Calculated properties

According to DFT-PBEsol, Ba₃ZnO₄ (space group Amm2) has a V/N of 21.4 A^3/atom.
According to r2SCAN+D3(BJ), C₄H₉PO₄S (space group Pc) has a V/N of 10.6 A^3/atom.
At the DFT-HSE06 level, Zr₇AlN₂ (space group Fm3̄m) shows a V/N of 18.3 A^3/atom.
At the DFT-r2SCAN level, CoPd₄Zn (space group P4/mmm) (P = 12 GPa) shows a V/N of 13.2 A^3/atom.
According to BEEF-vdW, L12 ScIr3 (space group Pm-3m) (at 2 GPa) has a V/N of 15.3 A^3/atom.
At the DFT-PBEsol level, Ta3Nb2W3 (space group Immm) shows a V/N of 16.7 A^3/atom.
According to DFT-PBEsol, Zn₂GaAl (space group C2/m) ((001) plane strained biaxially by +2.4%) has a V/N of 15.6 A^3/atom.
At the PET-MAD-S 1.6 (machine-learned potential) level, ZrTiIr (space group Imma) ((001) plane strained biaxially by +1%) shows a V/N of 18.0 A^3/atom.
According to DFT-PBEsol, Ge₄SPoTe₂ (space group Fmm2) has a V/N of 25.6 A^3/atom.
According to DFT-PBEsol, CrRu₂ZnCd (space group Pmmn) has a V/N of 14.4 A^3/atom.
According to DFT-PBEsol, PbHfO3 (space group I4/mcm) has a V/N of 13.7 A^3/atom. Experimentally, PbHfO3 (Pbam) has a volume of 14.12 Å³/atom (diffraction).
At the MACE-MPA-0 (machine-learned potential) level, IrO₃ (space group R3̄c) ((112̄0) plane strained biaxially by +1%) shows a V/N of 11.5 A^3/atom.
According to PET-OMAD-S (machine-learned potential), Y₂Pd₃ZnSi₄ (space group P4̄m2) ((001) plane strained biaxially by +2%) has a V/N of 17.0 A^3/atom.
According to DFT-PBEsol, Ni₂MnFe (space group Pmmm) (remark: doubtful) has a V/N of 10.9 A^3/atom.
At the PET-MAD-S 1.6 (machine-learned potential) level, Au₈Ag₃ (space group C2/m) ((001) plane strained biaxially by -3%) shows a V/N of 17.4 A^3/atom.
According to DFT-HSE06, chalcopyrite ZnSnP2 (space group I-42d) (+1% biaxial strain in the (001) plane) has a V/N of 23.0 A^3/atom.